Simulation summary

| Crystal | Symmetry | Case | Method | Result | measured |
|---|---|---|---|---|---|
| B-Nb2O5 | C2/c | - | r2SCAN | cell parameter a 12.80 angstrom; unit cell dimension b 4.892 angstrom; c-axis length 5.575 angstrom | a = 12.73 Å (crystal structure determination, on the paper's own axes) |
| Cs2CrHg2Br4 | I4/mmm | - | r2SCAN | cell parameter a 8.227 angstrom; c-axis length 9.292 angstrom | - |
| CdHg2S3 | Cc | - | r2SCAN | cell parameter a 7.236 angstrom; unit cell dimension b 12.54 angstrom; c-axis length 7.243 angstrom | - |
| praseodymium nickel germanide PrNiGe2 | Cmcm | - | PBEsol | cell parameter a 4.163 angstrom; unit cell dimension b 16.51 angstrom; c-axis length 4.164 angstrom; ρ 8.004 g/cm³; ⟨dNN⟩ 2.524 angstrom; minimum nearest-neighbour distance 2.294 angstrom | a = 4.235, b = 16.8, c = 4.212 Å (powder X-ray diffraction, on the paper's own axes) |
| strontium tantalum oxide Sr3Ta2O7 | I4/mmm | vanadium-for-Ta substitution, 1 in 4 | r2SCAN | cell parameter a 4.007 angstrom; c-axis length 20.61 angstrom; average of the 6 shortest interatomic distances from the doping site 2.053 angstrom; change in average atomic volume -1.083 % | - |
| silicon(IV) oxide | I-42d | point defect Fe_Si, 6.25% Fe | r2SCAN | cell parameter a 4.984 angstrom; c-axis length 7.222 angstrom; average of the 4 shortest interatomic distances from the doping site 1.771 angstrom; change in average atomic volume 0.238 % | - |
| tetragonal pentatantalum trisilicide | - | - | r2SCAN | cell parameter a 6.526 angstrom; c-axis length 11.86 angstrom | a = 9.88 Å (T1, tetragonal) |
| CuAu-ordered copper aluminium disulphide | - | point defect Te_S, 1 in 32 | HSE06 | cell parameter a 3.729 angstrom; c-axis length 5.425 angstrom; average of the 4 shortest interatomic distances from the doping site 2.551 angstrom; change in average atomic volume 1.278 % | - |
| wolfram | Pm-3n | - | PBEsol | cell parameter a 5.032 angstrom | a = 5.048 Å (β) |
| In2SeS | - | sheet | r2SCAN | cell parameter a 3.960 angstrom; unit cell dimension b 6.849 angstrom; distance between the outermost atomic planes 5.414 angstrom | - |
| pseudobrookite-type dialuminium titanium pentaoxide | - | point defect Ru_Ti, 1 in 6 | HSE06 | cell parameter a 3.603 angstrom; unit cell dimension b 9.352 angstrom; c-axis length 9.634 angstrom; average of the 6 shortest interatomic distances from the doping site 1.980 angstrom; change in average atomic volume 0.447 % | - |
| Zr2Sn2SSe7 | P3m1 | point defect Al_Sn (next to 6 Se), 12.5% Al | r2SCAN+D3(BJ) | cell parameter a 3.760 angstrom; c-axis length 24.66 angstrom; average of the 6 shortest interatomic distances from the doping site 2.593 angstrom; change in average atomic volume -1.149 % | - |
| TiS | I41md | - | r2SCAN | cell parameter a 3.231 angstrom; c-axis length 11.34 angstrom | - |
| V-Co-Pt compound VCoPt2 | P4/mmm | - | PBEsol | cell parameter a 3.758 angstrom; c-axis length 3.722 angstrom | - |
| InGaSTe | - | ultrathin sheet | r2SCAN | cell parameter a 3.968 angstrom; distance between the outermost atomic planes 5.082 angstrom | - |
| Sc-Ag-Zn compound ScAg3Zn2 | P63/mmc | - | r2SCAN | cell parameter a 4.494 angstrom; c-axis length 11.81 angstrom; ρ 8.028 g/cm³; ⟨dNN⟩ 2.712 angstrom; minimum nearest-neighbour distance 2.595 angstrom | - |
| wurtzite InP | P63mc | - | r2SCAN | cell parameter a 4.167 angstrom; c-axis length 6.839 angstrom | InP (P63mc): a = 4.142, c = 6.801 Å (nanostructure, X-ray diffraction) |
| ordered Hf0.5Ti0.5Se2 | Imma | - | r2SCAN | cell parameter a 7.335 angstrom; unit cell dimension b 7.570 angstrom; c-axis length 10.52 angstrom | - |
| hafnium zirconium molybdenum oxide HfZrMoO6 | P1 | - | PBEsol | cell parameter a 3.297 angstrom; unit cell dimension b 4.044 angstrom; c-axis length 7.873 angstrom; ρ 7.734 g/cm³; ⟨dNN⟩ 2.056 angstrom; avg. distance from Hf to its 7 NNs 2.138 angstrom | - |
| Co-Pd-Mn compound Co4Pd3Mn2 | C2/m | - | PBEsol | cell parameter a 11.22 angstrom; unit cell dimension b 3.614 angstrom; c-axis length 5.892 angstrom; ρ 9.763 g/cm³; ⟨dNN⟩ 2.499 angstrom; angle between the a and c axes of the conventional cell 108.8 deg | - |
| ordered Mg0.25Hg0.75Te | R3m | point defect Cd_Hg (site 2 of 3), 8.33% Cd | r2SCAN | cell parameter a 4.636 angstrom; c-axis length 45.19 angstrom; average of the 4 shortest interatomic distances from the doping site 2.836 angstrom; change in average atomic volume -0.055 % | - |
| Ag-Cu-Al compound Ag2CuAl2 | R3m | point defect Pd_Cu, 1 in 7 | r2SCAN | cell parameter a 2.867 angstrom; c-axis length 32.92 angstrom; average of the 12 shortest interatomic distances from the doping site 2.775 angstrom; change in average atomic volume 0.566 % | - |
| zircon-type holmium vanadate | - | - | PBEsol | cell parameter a 7.102 angstrom; c-axis length 6.216 angstrom; ρ 5.928 g/cm³; ⟨dNN⟩ 1.804 angstrom; minimum nearest-neighbour distance 1.708 angstrom | a = 7.121, c = 6.293 Å (diffraction) |
| La-Pd-Al compound LaPd2Al3 | P6/mmm | point defect Ni_Pd, 1 in 12 | r2SCAN | cell parameter a 5.487 angstrom; c-axis length 4.238 angstrom; average of the 6 shortest interatomic distances from the doping site 2.595 angstrom; change in average atomic volume -0.727 % | - |
| rutile iridium(IV) oxide | - | - | r2SCAN | cell parameter a 4.487 angstrom; c-axis length 3.162 angstrom; ρ 11.70 g/cm³; ⟨dNN⟩ 1.959 angstrom; minimum nearest-neighbour distance 1.959 angstrom | a = 4.498, c = 3.154 Å (tetragonal), density = 11.7 g/cm³ (tetragonal, 298 K) |
| Bi2S2Se | - | sheet | r2SCAN | cell parameter a 4.078 angstrom; distance between the outermost atomic planes 6.762 angstrom | - |
| TaSn2SSe5 | P3m1 | point defect Sb_Sn (next to 6 Se), 1 in 8 | r2SCAN+D3(BJ) | cell parameter a 3.692 angstrom; c-axis length 18.56 angstrom; average of the 6 shortest interatomic distances from the doping site 2.725 angstrom; change in average atomic volume 0.368 % | - |
| tetragonal zircon bismuth vanadium tetraoxide | I41/amd | point defect Ru_Bi, 1 in 6 | HSE06 | cell parameter a 7.257 angstrom; c-axis length 6.363 angstrom; average of the 8 shortest interatomic distances from the doping site 2.358 angstrom; change in average atomic volume -2.158 % | - |
| beta-BeH2O2 | - | - | r2SCAN | cell parameter a 4.507 angstrom; unit cell dimension b 4.634 angstrom; c-axis length 6.958 angstrom | a = 4.533, b = 4.625, c = 7.038 Å (diffraction, on the paper's own axes) |
| beta-zinc pyrovanadate | - | - | r2SCAN | cell parameter a 6.500 angstrom; unit cell dimension b 8.498 angstrom; c-axis length 4.986 angstrom; angle between the a and c axes of the conventional cell 104.5 deg | - |
| Nb2Mo2S3Se5 | P3m1 | Ta substituting for Nb (site 2 of 2), 1 in 6 | rVV10 | cell parameter a 3.380 angstrom; c-axis length 25.53 angstrom; average of the 6 shortest interatomic distances from the doping site 2.552 angstrom; change in average atomic volume 0.044 % | - |
| Fe5B2Si | I4/mcm | point defect Mn_Si, 1 in 4 | r2SCAN | cell parameter a 5.559 angstrom; c-axis length 10.34 angstrom; average of the 10 shortest interatomic distances from the doping site 2.452 angstrom; change in average atomic volume 1.397 % | - |